Calculated properties

GGA-PBEsol run on rhombohedral FrFeF₆ in R3̄m, #166 (remark: without LO-TO splitting) finished: highest optical phonon frequency at Γ = 667 cm^-1
PET-MAD-S 1.6 (machine-learned potential) run on rhombohedral ordered Sc₀.₂In₀.₆Ga₀.₂N in R3m, #160 (remark: without LO-TO splitting) finished: highest optical phonon frequency at Γ = 674 cm^-1
HSE run on tetragonal La₃Zn₂Ga in P4/mmm, #123 (remark: without LO-TO splitting) finished: highest optical phonon frequency at Γ = 119 cm^-1
PET-OMat-S (machine-learned potential) run on tetragonal In₃Ga₂AlSb₆ in P4̄m2, #115 (remark: without LO-TO splitting) finished: highest optical phonon frequency at Γ = 301 cm^-1
PET-OMat-S (machine-learned potential) run on cubic Ag₃VTe₄ in P4̄3m, #215, (110) biaxial strain, ε = +1% (remark: without LO-TO splitting) finished: highest optical phonon frequency at Γ = 256 cm^-1
r²SCAN run on AuCuF6 in R-3, +4.5% shear strain between [0001] and [11-20] (remark: without LO-TO splitting) finished: highest optical phonon frequency at Γ = 570 cm^-1
PET-OMat-S (machine-learned potential) run on orthorhombic WRuCoCu in Pmmm, #47 (remark: without LO-TO splitting) finished: highest optical phonon frequency at Γ = 254 cm^-1
PET-OMat-S (machine-learned potential) run on monoclinic Sn₂In₂Te₅ in Cm, #8 (remark: without LO-TO splitting) finished: highest optical phonon frequency at Γ = 134 cm^-1
PET-OMat-S (machine-learned potential) run on monoclinic ordered BeSnP₁.₅Sb₀.₅ in C2, #5 (remark: without LO-TO splitting) finished: highest optical phonon frequency at Γ = 550 cm^-1
r²SCAN run on orthorhombic ordered Cd₀.₂₅Zn₀.₇₅Se₀.₇₅Te₀.₂₅ in Pmm2, #25, -1.2% [010] uniaxial strain (remark: without LO-TO splitting) finished: highest optical phonon frequency at Γ = 223 cm^-1
PET-OMat-S (machine-learned potential) run on trigonal HfHgSe₂ in P3m1, #156 (remark: without LO-TO splitting) finished: highest optical phonon frequency at Γ = 217 cm^-1
GGA-PBEsol run on spinel Mg₂GeO₄, P = 6 GPa (remark: without LO-TO splitting) finished: highest optical phonon frequency at Γ = 775 cm^-1; vs observed: Mg2GeO4 (Fd-3m) at ambient pressure: highest zone-centre phonon = 777 cm⁻¹ (powder, Raman)
r²SCAN run on ScBiO3 in Cc, -1.5% biaxial strain in the (100) plane (remark: without LO-TO splitting) finished: highest optical phonon frequency at Γ = 677 cm^-1
PET-OMat-S (machine-learned potential) run on La3YBi4 in Cmmm (remark: without LO-TO splitting) finished: highest optical phonon frequency at Γ = 138 cm^-1
PET-MAD-S 1.6 (machine-learned potential) run on YAgZnAl2 in I4mm (remark: without LO-TO splitting) finished: highest optical phonon frequency at Γ = 294 cm^-1
r²SCAN run on orthorhombic Cs₂AgTaSe₄ in Fddd, #70, +2% strain along the [010] axis, no transverse cell relaxation (remark: without LO-TO splitting) finished: highest optical phonon frequency at Γ = 281 cm^-1
HSE run on orthorhombic Hf₃MoSi₂ in Cmmm, #65 (remark: without LO-TO splitting) finished: highest optical phonon frequency at Γ = 339 cm^-1
r²SCAN run on tetragonal RbF₂ in I4/mmm, #139, +3% strain along the [100] axis, no transverse cell relaxation (remark: without LO-TO splitting) finished: highest optical phonon frequency at Γ = 420 cm^-1
GGA-PBEsol run on NaAlSe2 in C2/c (remark: without LO-TO splitting) finished: highest optical phonon frequency at Γ = 410 cm^-1
GGA-PBEsol run on Ba6HfO8 in Fm-3m (remark: without LO-TO splitting) finished: highest optical phonon frequency at Γ = 547 cm^-1
HSE12 run on hexagonal diamond Si in P6₃/mmc, #194, +1% [0001] uniaxial strain (remark: without LO-TO splitting) finished: highest optical phonon frequency at Γ = 529 cm^-1; vs observed: unstrained Si (4-layer polytype, P63/mmc): highest zone-centre phonon = 516 cm⁻¹ (powder, Raman at room temperature)
PET-OMat-S (machine-learned potential) run on tetragonal Ti₄RhPd in P4/mmm, #123, (001) biaxial strain, ε = -1% (remark: without LO-TO splitting) finished: highest optical phonon frequency at Γ = 323 cm^-1
HSE run on monoclinic MgBe₂SeS₂ in Cc, #9, -1.2% [001] uniaxial strain (remark: without LO-TO splitting) finished: highest optical phonon frequency at Γ = 565 cm^-1
SevenNet-0 (machine-learned potential) run on rhombohedral double perovskite Ba₂BiSbO₆, cell parameters taken from Sr₂BiSbO₆ (remark: without LO-TO splitting) finished: highest optical phonon frequency at Γ = 701 cm^-1